r²SCAN run on orthorhombic Li1 O4 Sr1 V1 (space group Fdd2) finished: formation energy = -2.82 eV per atom
GGA-PBE run on monoclinic I5 La4 Pb1 (space group C2/m) finished: net magnetic moment = 0.00 μB per atom
r²SCAN run on monoclinic F1 La2 N1 O2 (space group C2/m) finished: volume = 17.5 Å³ per atom
r²SCAN run on NdMg (space group Pm-3m) finished: volume = 29.5 Å³ per atom [measured: volume 29.23 Å³/atom (diffraction)]
GGA-PBEsol run on monoclinic Hf2 N5 Sc1 Ti1 (space group Cm) finished: net magnetic moment = 0.00 μB per atom
r²SCAN run on tetragonal Ba1 Co1 Mn1 S4 (space group I-4) finished: formation energy = -1.13 eV per atom
r²SCAN run on Li2Mg3Sn2 (space group Ibam) finished: net magnetic moment = 0.00 μB per atom
r²SCAN run on NaMn2SbTe (space group I41md) finished: largest atomic moment = 4.18 μB, magnetisation = 0.00 T, lead of parallel spins over the best other order = -344.2 meV per magnetic atom
r2SCAN+D4 run on triclinic Br5 Hg1 I2 Ta1 (space group P1) finished: density = 5.18 g/cm³, energy above competing phases = 33 meV/atom
GGA-PBE run on GdCuSi (space group P63/mmc) finished: formation energy = -0.66 eV per atom
r²SCAN run on rhombohedral Ba3 Gd2 O9 Sc2 (space group R32) finished: net magnetic moment = 0.00 μB per atom
GGA-PBE run on tetragonal Fe2 Ga1 Ni1 (space group P4_2/mmc) finished: largest atomic moment = 2.61 μB, magnetisation = 1.16 T, size of the spin polarisation at Fermi level = 46 %, lead of parallel spins over the best other order = 134 meV per magnetic atom [measured: Fe2 Ga1 Ni1 (inverse Heusler, Hg2CuTi type, F-43m): saturation moment per atom 1.222 μB (SQUID magnetometry)]
r²SCAN run on monoclinic Mn4 S8 Ta1 (space group Cm) finished: density = 4.09 g/cm³, energy above competing phases = 63 meV/atom, cohesive energy = 4.35 eV/atom
HSE run on tetragonal C2 K1 La1 O6 (space group I-42d) finished: calculated band gap = 6.58 eV
r²SCAN run on trigonal Br1 Eu2 H3 (space group P-3m1) (remark: the magnetic order is undecided) finished: net magnetic moment = 2.33 μB per atom
r²SCAN run on triclinic Mg1 Mn2 O6 Sb1 (space group P1) finished: calculated band gap = 0.44 eV